VZrPt₂S₈ (P3m1, no. 156), under 0.5 GPa by rev-vdW-DF2 => density of states within about 0.4 eV of the Fermi level 0.311 states/eV per atom, spin polarisation near the Fermi level 59.06 %, largest spin moment on one atom 1.210 μB
In₂BiSe (R-3m, no. 166), using the In₂BiTe cell parameters by HSEsol => density of states within about 0.2 eV of the Fermi level 0.353 states/eV per atom, mean Fermi velocity 10.01 10⁵ m/s
AuAgPd₂In₂ (P3m1, no. 156), (0001) biaxial strain, ε = +1% by PET-OMat-S (machine-learned potential) => energy relative to the unstrained cell 2.081 meV/atom, mean in-plane stress, positive in tension 1.830 GPa
Sb5Se2 (I4/mmm) by r2SCAN+D3(BJ) => volume 28.5 Å³ per atom
Ag₃SO₃F₃ (R3, no. 146) by HSE06 => calculated band gap 1.66 eV
MnPt6In (P4/mmm), +5.4% shear strain between [110] and [001] by PBEsol => reflectance at 589 nm 62.98 %, refractive index at 589 nm 3.815, extinction coefficient at 589 nm 4.247, refractive index at 193 nm 1.776, extinction coefficient at 193 nm 1.729
CaCdGe2As4 (P1) by HSE06 => calculated band gap 0.72 eV
Cs6TaNbSe8 (P-43m), on the lattice of Cs6TaNbPo8 by PBEsol => hole mass (harmonic mean over directions) 1.900 m_e, median energy of the optical transitions 5.090 eV
La4Zn4InSn3 (Pm) by PET-OMat-S (machine-learned potential) => shear modulus (Hill average) 23.90 GPa, Young's modulus (Hill average) 62.44 GPa, Poisson's ratio (Hill average) 0.306, longitudinal speed of sound in a polycrystal 3.518 km/s, transverse speed of sound in a polycrystal 1.860 km/s, elastic Debye temperature 209.5 K
Sc4CuAuAg6 (I4mm) by vdW-DF3-opt1 => formation energy -0.41 eV per atom
BiTe (Fm-3m) by r2SCAN+D3(BJ) => density of states within about 0.2 eV of the Fermi level 0.753 states/eV per atom, mean Fermi velocity 12.43 10⁵ m/s
YIr₂In (P6₃/mmc, no. 194), +1.5% [1-100] uniaxial strain by r²SCAN => lattice constant a 4.581 Å, lattice constant c 8.856 Å, density 12.28 g/cm³, mean distance to the nearest neighbour 2.686 Å, shortest distance from Ir to its first shell of neighbours 2.522 Å, longest distance from Ir to its first shell of neighbours 3.302 Å
Co₃Pt₂Al₃ (R-3m, no. 166) by r²SCAN => formation energy -0.38 eV per atom
FeRh₃ (P6₃/mmc, no. 194) by HSE06 (remark: not the ground state) => density of states within about 0.2 eV of the Fermi level 0.513 states/eV per atom, spin polarisation near the Fermi level -16.63 %, largest spin moment on one atom 3.746 μB
BaSrHgSn (F-43m, no. 216) by PET-OMAD-S (machine-learned potential) => bulk modulus 30 GPa
Nb₂MoIr (Fm-3m, no. 225) by r²SCAN => elastic constant C44 97.79 GPa, Poisson's ratio (Hill average) 0.323, longitudinal speed of sound in a polycrystal 5.649 km/s, transverse speed of sound in a polycrystal 2.890 km/s, elastic Debye temperature 379.9 K
CuMnS₂ (P6₃/mmc, no. 194) by PBEsol => formation energy -0.41 eV per atom
Al₂GeS (I-42d, no. 122), under 6 GPa by optB88-vdW => hole mass (harmonic mean over directions) 0.542 m_e
indium monosulfide (InS) (Fm-3m, no. 225), under 1.5 GPa by PET-MAD-S 1.6 (machine-learned potential) => volume 21.8 Å³ per atom [measured: InS (Pnnm) at ambient pressure: volume 23.29 Å³/atom (diffraction)]
Ni₃GeS₄ (Pmm2, no. 25) by r2SCAN+rVV10 => formation energy -0.42 eV per atom
Rb₂GeBr₃Cl₂I (Cm, no. 8), Cm ordered phase, 60% dissimilar pairs by HSE06 => median energy of the optical transitions 7.949 eV
Hf₄ZrS₈Te₂ (C2/m, no. 12) by r2SCAN+D3(BJ) => formation energy -1.68 eV per atom
TaCo₂Al₅ (I4/mmm, no. 139), under 3 GPa by LDA => calculated band gap 0.00 eV
Ba₂MgB₂O₆ (R-3m, no. 166) by PBEsol => volume 12.2 Å³ per atom [measured: volume 12.38 Å³/atom (diffraction)]
TaWAs₂ (Imm2, no. 44) by HISS => volume 16.3 Å³ per atom
Pt₆Cu₈SnPb (P-1, no. 2), (001) biaxial strain, ε = -1% by HSE06 => calculated band gap 0.00 eV
K₂CdSi (Cmcm, no. 63) by WC (remark: doubtful: it includes the strain energy of another functional's geometry) => formation energy -0.02 eV per atom
WO3 (P-421m) by r²SCAN => volume 14.0 Å³ per atom [measured: WO3 (P21/c): volume 13.24 Å³/atom (diffraction)]
Sn3Ge5S8 (Cm), Cm order with 12% unlike pairs by SOGGA => calculated band gap 0.00 eV
ordered Ti₁.₅Hf₁.₅V (Immm, no. 71) by WC => density of states within about 0.2 eV of the Fermi level 1.895 states/eV per atom
Nb₃NiO₈ (Cm, no. 8), using the V₃NiO₈ cell parameters by PBEsol (remark: doubtful: a control may not isolate what it is meant to, or may not be quite as described) => largest spin moment on one atom 0.933 μB
MoCo₃ (P-6m2, no. 187) by rVV10 => orbital moment of the most magnetic element 0.095 μB